| Compound | Symmetry | Case | Theory | Result | measured |
|---|---|---|---|---|---|
| SrPbO3 (strontium plumbate) | R-3c | - | PBEsol | formation energy -1.78 eV/atom | SrPbO3 (Pnma): formation enthalpy -949.4 kJ/mol (powder, 298.15 K, isoperibol solution calorimetry in 6M HCl) |
| Ti3Sn | Pm-3m | +1.6% biaxial strain in the (001) plane, other dimensions held | LDA | mean Fermi velocity 1.904 10⁵ m/s; energy relative to the unstrained cell 5.645 meV/atom; mean in-plane stress, positive in tension 3.999 GPa | - |
| In3O7V | R3m | +1% biaxial strain in the (0001) plane | r2SCAN | energy relative to the unstrained cell 0.549 meV/atom; mean in-plane stress, positive in tension 0.790 GPa | - |
| 2H-zinc sulfide | - | started as wurtzite | PBEsol | formation energy -0.81 eV/atom | ZnS (zinc blende, F-43m): formation enthalpy -49.2 kcal/mol (298 K) |